| crystal | symmetry | case | method | remark | result | experiment |
|---|---|---|---|---|---|---|
| (11-20)-oriented ordered Ga₀.₅Al₀.₅N surface | #156 | 6.3 Å thick film | PBE | - | electron affinity 3.68 eV | - |
| AuCuSn₈ | #21 | - | PBE | - | softest optical mode frequency at q = 0 (negative if unstable) 30.21 1/cm | - |
| Zn₄Pb₃GeO₈ | - | atomically thin sheet | PBE | - | E_form -1.04 eV/atom | - |
| NbN | Fm-3m | - | PBEsol | - | cell volume per atom 10.5 Å³/atom | volume 10.57 Å³/atom (diffraction) |
| α-quartz germanium dioxide | #154 | V_Ge⁰ center, O-rich environment, 27 atoms per supercell | PW91 | doubtful: it includes the strain energy of another functional's geometry | defect formation energy 6.46 eV | - |
| hafnium tritelluride (HfTe₃) | #11 | atomically thin sheet, layer count 3 | PBE+D3(BJ) | - | ⟨dNN⟩ 2.889 Å; distance between the outermost atomic planes 26.34 Å; mean layer spacing 9.818 Å | - |
| Si₃CGe₂ | #119 | P_C center, 1 in every 5 substituted | SCAN | doubtful: it includes the strain energy of another functional's geometry | ΔE_sub -2.14 eV | - |
| TiSSe | #186 | atomically thin sheet, layer count 4 | PBEsol | doubtful | electron affinity 5.85 eV | - |
| ordered Sn₀.₂Si₀.₈C | #156 | Fᵢ⁰ center, supercell size: 30 atoms | PBEsol | doubtful | total spin moment per cell 0.119 μ_B; largest local spin magnetic moment μ_spin 0.019 μ_B | - |
| Ta₂TiC₃ | #139 | - | r2SCAN | - | electronic density of states near the Fermi level (within about 0.4 eV) 0.290 states/eV per atom | - |
| c-boron phosphide | - | - | HSEsol | - | theoretical largest eigenvalue gap in the neighborhood of the Fermi level 1.910 eV; theoretical ε(lowest unoccupied) − ε(highest occupied) 1.910 eV | band gap 2.1 eV (indirect) |
| Zn3SiSe | P3m1 | sheet, 3 layers | rev-vdW-DF2 | doubtful | work function φ 4.79 eV | - |
| BaThBr₆ | #51 | Y_Th center, 1 in every 4 substituted | MACE-MPA-0 (machine-learned potential) | doubtful: it includes the strain energy of another functional's geometry | ΔE_sub 1.10 eV | - |
| (11-20)-oriented NbSiC₂ surface | #160 | 4.8 Å thick film | r2SCAN | - | ⟨dNN⟩ 1.887 Å; slab thickness d between the centres of the outermost atoms 3.334 Å; minimum nearest-neighbour distance 1.816 Å | - |
| GaNbC₂ | #186 | - | PBEsol | - | theoretical largest eigenvalue gap in the neighborhood of the Fermi level 0.258 eV; theoretical ε(lowest unoccupied) − ε(highest occupied) 0.258 eV | - |
| (10-10)-oriented C14 ZrOs₂ surface | - | 4.5 Å thick film | PBEsol | - | theoretical VBM–CBM gap 0.00 eV | bulk ZrOs2 (P63/mmc): band gap 0 eV (a metal, no gap) |
| lutetium monosulfide (LuS) | #194 | (10-10) facet, 18.8 Å thick film | BLYP | - | work function φ 3.36 eV | - |
| D023-ZrGa₃ | #139 | - | PET-OMat-S (machine-learned potential) | - | E_form -0.47 eV/atom | - |
| FePd3 | Pmmm | - | PBE | - | electronic density of states near the Fermi level (within about 0.4 eV) 0.932 states/eV per atom; spin polarization ratio near the Fermi energy -39.21 %; largest local spin magnetic moment μ_spin 3.191 μ_B | FePd3 (AuCu3 type, Pm-3m): ordered moment 2.73 μB (for Fe, literature value, atomic order possibly incomplete) |
| ordered In₀.₅Al₁.₅O₃ | #146 | - | RPBE | - | relative permittivity εr (electronic contribution, averaged over directions) 3.674 | - |
| NbW₂Si₆ | #12 | - | PBEsol | - | electronic density of states near the Fermi level (within about 0.2 eV) 0.278 states/eV per atom | - |
| silver (Ag) | - | (111)-oriented film, approx. thickness 9 Å, Pd instead of the outermost Ag | PBE | - | theoretical VBM–CBM gap 0.00 eV | - |
| NiFe | - | (001)-oriented film, thickness ≈ 9 Å, indexed as {10-10} in the underlying hexagonal cell | r2SCAN | - | electronic density of states near the Fermi level (within about 0.2 eV) 0.612 states/eV per atom; spin polarization ratio near the Fermi energy -54.69 %; largest local spin magnetic moment μ_spin 3.080 μ_B | - |
| FeCoPtNi | #47 | Zn_Co center, with 12.5% zinc | PBEsol | - | electronic density of states near the Fermi level (within about 0.4 eV) 0.822 states/eV per atom; spin polarization ratio near the Fermi energy -41.87 %; total spin moment per cell 42.4 μ_B; largest local spin magnetic moment μ_spin 2.857 μ_B | - |
| TiO2-II | Pbcn | (100) surface, 11.3 Å film | r2SCAN | - | ionization energy 8.10 eV | TiO2 (phase not stated): ionisation energy 7.3 eV |
| SrCaAl4Si4 | P2/m | In substituting for Al (site 2 of 2), 25% In | r2SCAN | - | electronic density of states near the Fermi level (within about 0.4 eV) 0.096 states/eV per atom | - |
| Hf₂ZrS₂Se₄ | #8 | atomically thin sheet, layer count 2 | rVV10 | - | theoretical direct gap Eg,dir 1.331 eV | - |
| (010)-oriented InGaAlP₃ surface | #8 | 3.9 Å thick film | HSE06@PBE | - | theoretical VBM–CBM gap 2.72 eV | - |
| SrPd2AsP | I4mm | neutral As-on-P antisite, 25-atom cell, from the pure elements | PBEsol | - | defect formation energy 0.19 eV | - |
| SnSSe | #12 | atomically thin sheet, thickness 1 layer | PBEsol+D3(BJ) | - | electron affinity 5.26 eV | - |
| KAlMo2O8 | P-3m1 | (10-10) surface, 4.9 Å film | r2SCAN | - | electron affinity 5.95 eV | - |
| rock salt tin telluride | - | Cu_Sn center, 1 in every 16 substituted | PBEsol | doubtful | ΔE_sub 0.87 eV | - |